First-principles data

With r2SCAN, we obtain for CsGaAsH (P3m1) a min. optical phonon freq. at Γ (imag. as negative) of 65.87 1/cm. Experiment gives unstrained Ca3GeO (Imma) a band gap of 0.8 eV (powder, diffuse reflectance). Calculations on Ca3GeO (Imma) (on the lattice of Ca3SiO) with LDA yield a calculated bandgap of 0.0 eV. Experiment gives unstrained Sn (Fd-3m) a volume of 34.19 Å³/atom (diffraction). With PBEsol, we obtain for α-tin (-1.2% biaxial strain in the (001) plane) a cell volume per atom of 34 Å3/atom. Calculations on P2O2Te (I4/mmm) with MACE-MPA-0 (machine-learned potential) yield a formation enthalpy of -0.2 eV per atom. Calculations on NaGaP2Se3S3 (P1) with PET-OMat-S+D3(BJ) (machine-learned potential) (remark: without LO-TO splitting) yield a top zone-centre optical mode of 539 1/cm. With LDA, we obtain for W2Pt (I4/mcm) (on the lattice of W2Co) an average DOS within approximately ±0.2 eV of the Fermi level of 0.603 states/eV per atom. Calculations on GaAlIn2PAs3 (Pmm2) with r2SCAN-L yield a cell volume per atom of 25 Å3/atom. When AgP2 (P21/c) is measured, the formation enthalpy is -43.3 kJ/mol, or -0.15 eV/atom (298.15 K). With PET-MAD-S 1.6 (machine-learned potential), we obtain for AgP2 (P21/c) a formation enthalpy of 0.0 eV per atom. Calculations on Sn3HfO8 (Immm) with PBEsol yield a formation enthalpy of -2.2 eV per atom. Calculations on 3R-copper gallium oxide (+0.8% uniaxial strain along [0001]) with PBEsol yield an energy relative to the unstrained structure of 0.889 meV per atom and a tension-positive uniaxial stress of 3.393 GPa. Calculations on MoCu3Zn2 (P4/mmm) with PBEsol yield a formation enthalpy of 0.0 eV per atom. Calculations on Mg3HgTe4 (P-43m) (-1.5% uniaxial strain along [001]) with PBEsol yield an energy relative to the unstrained structure of 0.469 meV per atom and a tension-positive uniaxial stress of -0.291 GPa.